Calculated properties

GGA-PBEsol predicts that Hg2SiGeN4 [P3m1] ((2,2) superlattice) (remark: doubtful) has a ⟨dNN⟩ for Ge of 1.751 Å.
MACE-MPA-0+D3(BJ) (machine-learned potential) predicts that silicon(IV) selenide (SiSe2) [Ibam] has a mean atomic volume of 29 A^3/atom. Experiment gives it a volume of 28.25 Å³/atom (diffraction).
BLYP predicts that ReVZr [Imma] has a formation energy per atom of -0.4 eV/atom.
LDA predicts that chalcopyrite zinc germanium diarsenide has a mean atomic volume of 22 A^3/atom. In the lab, it shows a volume of 22.40 Å³/atom (diffraction).
GGA-PBE predicts that RbLaHfZrO6 [Cm] (1 + 1 superlattice) has a mean atomic volume of 14 A^3/atom.
GGA-PBEsol gives FeMnNi2 [P-6m2] ((4,4) superlattice) a D_calc of 9.042 g/cc, a mean nearest-neighbour distance of 2.444 Å, a unit-cell parameter a of 2.451 Å, a cell parameter along the c axis of 32.21 Å, an average distance between Fe and its 12 nearest neighbours of 2.466 Å and an average distance between Mn and its 12 nearest neighbours of 2.446 Å.
LDA predicts that TiCdCSe [Pmm2] has a mean atomic volume of 19 A^3/atom.
r²SCAN gives SnGeSTe [P4mm] (remark: doubtful: the gap is so narrow that the bands may be inverted) a hole effective mass (harmonic mean over directions) of 0.123 mₑ.
mBJ gives FeSeS [Pmn2_1] an electron band mass of 0.81 mₑ.
WC gives InCuAuAg [Pmm2] ((1,1) superlattice) a mean density of states in a window of roughly ±0.4 eV centred on EF of 0.288 states/eV per atom.
rev-vdW-DF2 gives a sheet of SnBiSbTe4 a theoretical smallest direct gap of 0.873 eV.
GGA-PBE gives TiZrSr2O6 [P4/mmm] ((1,1) superlattice) (remark: doubtful) a hole effective mass (harmonic mean over directions) of 1.402 mₑ.
RPBE predicts that NbTaY2O8 [P2] ((1,1) superlattice) has a theoretical bandgap energy of 3.6 eV.
RPBE gives MnCrRhCo [P4/nmm] (1 + 1 superlattice) a mean density of states in a window of roughly ±0.4 eV centred on EF of 0.856 states/eV per atom, a spin polarization ratio near the Fermi energy of 74.64 % and a max. atomic spin moment ms of 3.376 μ_B.
LDA predicts that Ag2AlInTe4 [I-4] (1 + 1 superlattice) has a mean atomic volume of 30 A^3/atom.
revTPSS predicts that NiPtCoFe [Pmmm] has a mean density of states in a window of roughly ±0.4 eV centred on EF of 0.665 states/eV per atom, a spin polarization ratio near the Fermi energy of -38.57 % and a max. atomic spin moment ms of 2.911 μ_B.
PBE+D4 gives Ba6PNBi2 [P-6m2] ((2,2) superlattice) a hole effective mass (harmonic mean over directions) of 0.104 mₑ.
LDA predicts that a 2D slab of niobium disulphide (NbS2) (two monolayers in the same orientation, sulfur above sulfur) has a mean density of states in a window of roughly ±0.2 eV centred on EF of 0.833 states/eV per atom.
RPBE gives Ni2PtFe [P2/m] a magnetization M of 1.2 μB/atom.
GGA-PBEsol predicts that MnP-type palladium monosilicide [Pnma] has a mean density of states in a window of roughly ±0.4 eV centred on EF of 0.258 states/eV per atom.
MACE-MPA-0 (machine-learned potential) gives MoZr2HfC2N2 [Cm] ((1,1) superlattice) a mean atomic volume of 12 A^3/atom.
GGA-PBE predicts that WMoHf2N4 [P-6m2] ((2,2) superlattice) has a D_calc of 13.19 g/cc, a mean nearest-neighbour distance of 2.194 Å, a unit-cell parameter a of 2.985 Å, a cell parameter along the c axis of 22.61 Å, an average distance between Mo and its 6 nearest neighbours of 2.173 Å and an average distance between W and its 6 nearest neighbours of 2.159 Å.
r2SCAN+rVV10 predicts that a 2D slab of ordered In0.5Ga0.5Se (bilayer, 180° twist, Se above a hollow site) has a theoretical smallest direct gap of 1.408 eV.
PET-OMat-S (machine-learned potential) predicts that Au2Ag2Pt [P2/c] ((2,2) superlattice) has a mean atomic volume of 17 A^3/atom.